Computed values

sulvanite-type Cu3TaS4 (P-43m), on the lattice of Cu3TaSe4; PBEsol; computed Eg (direct): 2.355 eV
PbGePBr (Pmn21, no. 31); LDA; computed Eg (direct): 0.957 eV
ordered In0.5Ga0.25Al0.25P (P3m1, no. 156), keeping the In2GaAlAs4 lattice; HSE06; computed Eg (direct): 0.958 eV
tin(IV) nitride (P31c, no. 159); HSE06; computed Eg (direct): 1.589 eV [measured: Sn3N4 (Fd-3m): band gap 1.6 eV (powder, soft X-ray absorption and emission spectroscopy)]
In2Ga2Se3Te (P3m1), +3.6% shear strain between [11-20] and [0001]; HSE06; computed Eg (direct): 0.593 eV
GaSBr (Pmmn, no. 59); GW (G0W0 from PBE); computed Eg (direct): 2.422 eV
ZnCdMgO3 (P3m1, no. 156); HSE06@PBE; computed Eg (direct): 2.723 eV
SnGeSi2O8 (Cmm2); HSE06; computed Eg (direct): 4.359 eV
ordered In0.5Al0.5As0.5Sb0.5 (P3m1, no. 156); AM05 (remark: doubtful: the gap is so narrow that the bands may be crossed or inverted); computed Eg (direct): 0.042 eV
ordered Ga0.875Al0.125P (P3m1, no. 156); HSE06@PBE; computed Eg (direct): 2.207 eV
Sr2WO5 (Pnma), +3% biaxial strain in the (001) plane, other dimensions held; PBE; computed Eg (direct): 2.865 eV [measured: unstrained Sr2WO5 (Pna21): band gap 4.0 eV (powder, UV-vis diffuse reflectance)]
InGaN2 (P3m1); WC; computed Eg (direct): 0.153 eV [measured: In0.5Ga0.5N (alloy, wurtzite, P63mc): band gap 1.75 eV (film, 295 K, optical absorption)]